In2GaAsSb2 in Imm2, (010) surface, 20.2 Å film by HSE06 hybrid DFT → VBM depth below vacuum 4.89 eV
CdZnSeTe in P3m1, (112̄0)-oriented surface, d_slab = 6.4 Å by GGA-PBEsol → VBM depth below vacuum 5.63 eV
Co₃NiH₄ in Pm3̄m by GGA-PBEsol → volume 6.2 Å³ per atom
Th2SeS5 in Pm, sheet, 1 layer by SevenNet-l3i5+D3(BJ) (machine-learned potential) → cleavage energy 0.32 J m⁻²
AlB2P3 in Cmc21, (110) surface, 10.3 Å film by r2SCAN+D4 → EA 4.06 eV
SnSi₂CGe₂ in P3m1, B_C, 1-in-4 replacement by r2SCAN meta-GGA (remark: doubtful) → substitution energy -0.62 eV
Zr2PtCu in P4/mmm, (110) surface, 7.0 Å film by EAM (force field) → surface formation energy 1.83 J m⁻²
trigonal Te in P3₁21, (0001)-oriented surface, d_slab = 8.0 Å by GGA-PBE → average nearest-neighbor distance 2.761 Å, height difference between the highest and lowest nuclei in the film 5.155 Å, min. internuclear distance 2.761 Å
VW₂NbS₈ in P3m1, S_W⁰ (site 2 of 2), 36-atom supercell by GGA-PBE → near-Fermi-level density of states (DOS, window half-width ≈ 0.4 eV) 0.371 states/eV per atom, degree of spin polarisation around EF -10.50 %, net spin magnetization integrated over the cell 2.506 μB, highest spin magnetic moment among all atomic sites 0.816 μB
rock-salt AgCl, (001)-oriented surface, d_slab = 10.9 Å by GGA-PBEsol → EA 4.50 eV [lab value: AgCl (Fm-3m): electron affinity = 3 eV]
Ge₃Si₃N₈ in P31c, Sb_Ge, 1-in-6 replacement by SevenNet-l3i5 (machine-learned potential) → substitution energy 2.60 eV
BiSb₃S₃Te₃, Va_S⁰ (next to 1 Bi and 2 Sb) in a sheet, 20-atom host supercell, chemical potentials taken from the elemental phases by GGA-PBE → E_form 1.24 eV
θ-TaN in P6̄m2, Va_Ta⁰, 36-atom supercell by BLYP → near-Fermi-level density of states (DOS, window half-width ≈ 0.4 eV) 0.193 states/eV per atom
CsCNO in Pnma, (001) surface, 11.2 Å film by HSE06@PBE → EA 0.96 eV
Cd₄SSe₃ in Cm, Se_S⁰, 32-atom supercell by GGA-PBEsol → mean outward displacement of first-shell atoms from the defect site 0.082 Å, largest displacement magnitude among host-lattice atoms 0.111 Å
HfO2 in P42/nmc, (100) surface, 10.8 Å film by HSE06@PBE → calculated Eg (direct) 5.561 eV [lab value: bulk HfO2 (monoclinic, P21/c): smallest direct gap = 5.61 eV (powder, 300 K, diffuse reflectance)]